{"formula": "Bi2MnTiO6", "sg": "P21", "xc": "r2SCAN", "E_form [eV atom⁻¹]": -2.03}
{"formula": "ordered Na0.5Li0.5C6", "sg": "No. 187", "case": "spin-orbit: if heavy", "xc": "r2SCAN", "logarithmically averaged phonon energy ħω_log [meV]": 102.1, "intrinsic London penetration depth from r²SCAN, with any correction for spin-orbit coupling [nm]": 42, "ξ0 (clean limit, r2SCAN + any SOC correction) [nm]": 924, "r2SCAN Fermi-surface spread of the superconducting gap Δk, including any spin-orbit correction [%]": 14, "r2SCAN λ⟨ω²⟩ with spin-orbit correction where applied [meV²]": 7208}
{"formula": "ScGe3", "sg": "No. 63", "xc": "r2SCAN", "current spin polarization (I_maj − I_min)/(I_maj + I_min) [%]": 0.00, "lowest plasma frequency ωp along any direction [eV]": 3.44, "largest principal value of the plasma frequency tensor [eV]": 6.16, "ρλ product [10⁻¹⁶ Ω m²]": 14.9, "best-axis ρλ product [10⁻¹⁶ Ω m²]": 11.6, "highest ρλ among the transport axes [10⁻¹⁶ Ω m²]": 29.1}
{"formula": "LuCuZn2Te4", "sg": "R3m", "xc": "r2SCAN+rVV10, without spin-orbit coupling, at 300 K", "electron density-of-states effective mass [mₑ]": 1.58, "valence-band DOS effective mass [mₑ]": 0.75}
{"formula": "ScMgZn2", "sg": "No. 225", "xc": "r2SCAN", "bulk resistivity at room temperature [μΩ-cm]": 9.8}
{"formula": "Al2N3H3", "sg": "No. 36", "xc": "r2SCAN", "hydrostatic piezoelectric strain constant [pC/N]": 3.2, "lowest eigenvalue of the piezoelectric strain tensor d_3jk (field along polar axis 3) [pC/N]": -1.2, "maximum shear-mode piezoelectric charge coefficient [pC/N]": 3.4, "largest squared coupling factor of the thickness-shear mode [%]": 1.2}
{"formula": "HfTi2N3(105)", "sg": "No. 71", "xc": "r2SCAN", "E_vac − EF [eV]": 2.59}
{"formula": "Te5S(100)", "sg": "No. 5", "xc": "r2SCAN+rVV10", "surface energy γ [J/m^2]": 0.24}
{"formula": "Sc2SbTe(110)", "sg": "No. 123", "xc": "r2SCAN+rVV10", "surface energy γ [J/m^2]": 0.63}
{"formula": "LiGaGe2Si5As2", "sg": "P21/m", "xc": "r2SCAN+rVV10", "maximum directional lattice thermal conductivity at 300 K from the Boltzmann transport equation with r2SCAN [W/m-K]": 5.17}
{"formula": "AgGaSi2As2P2", "sg": "No. 81", "xc": "r2SCAN", "energy above the lowest-energy combination of other phases [meV/atom]": 32}
{"formula": "ScNb3O8", "sg": "P-4m2", "xc": "r2SCAN, from the optical spectrum", "free-carrier plasma frequency ωp [eV]": 3.34}
{"formula": "TeSe", "sg": "C2/m", "xc": "r2SCAN+rVV10", "magnetic moment per atom [μB/atom]": 0.00}
{"formula": "Zr5Si3B", "sg": "No. 193", "xc": "r2SCAN", "V/N [Å^3/atom]": 17.5}
{"formula": "KCaMoReO8", "sg": "No. 13", "xc": "r2SCAN", "density ρ [g cm⁻³]": 4.67, "energy above the lowest-energy combination of other phases [meV/atom]": 22, "energy of cohesion [eV atom⁻¹]": 5.62}
{"formula": "Bi2SnS4", "sg": "R-3m", "xc": "r2SCAN", "E_form [eV atom⁻¹]": -0.40}
{"formula": "ordered CdSe0.75S0.25(230)", "sg": "No. 31", "xc": "r2SCAN", "surface energy γ [J/m^2]": 0.35}
{"formula": "SrMn(CO3)2", "sg": "P-1", "xc": "HSE06, on the structure from r2SCAN+U", "high-frequency relative permittivity": 2.75}
{"formula": "Be4Si3P2Se3", "sg": "No. 115", "xc": "HSE06", "n-type Fermi surface complexity factor Nv*K* from HSE06": 1.7, "me* (HSE06, lightest direction) [mₑ]": 0.23, "largest principal electron effective mass (HSE06) [mₑ]": 5.47, "HSE06 minimum direct CB1–CB2 splitting near the CBM [eV]": 0.56, "assured HSE06 conduction-band complexity factor": 1.7, "assured DOS mass md* for electrons from HSE06 [mₑ]": 0.48}
{"formula": "ZGP (ZnGeP2)", "sg": "No. 33", "xc": "HSE06", "computed bandgap energy [eV]": 1.77, "experimental value": "ZnGeP2 (chalcopyrite, I-42d): band gap 2.2 eV (298 K)"}
{"formula": "Hf4TiSn3O16", "sg": "No. 3", "xc": "HSE06", "computed bandgap energy [eV]": 4.89}
{"formula": "molybdic oxide (MoO3)", "sg": "No. 157", "xc": "HSE06", "computed bandgap energy [eV]": 3.58, "experimental value": "MoO3 (α): band gap 3.0 eV (approximate, reported values vary from 2.7 to 3.2 eV)"}
{"formula": "AlAsTe", "sg": "No. 62", "xc": "r2SCAN+rVV10", "E_form [eV atom⁻¹]": -0.35}
{"formula": "strontium tungsten oxide (SrWO4)", "sg": "No. 14", "case": "temperature: 300", "xc": "PBEsol", "phonon contribution to the thermal conductivity along c at 300 K (Peierls–Boltzmann equation, GGA-PBEsol) [W/m-K]": 1.18, "experimental value": "SrWO4 (I41/a): thermal conductivity 2.95 W/(m K) (along c, at 303 K, by the laser flash method, on a single crystal)"}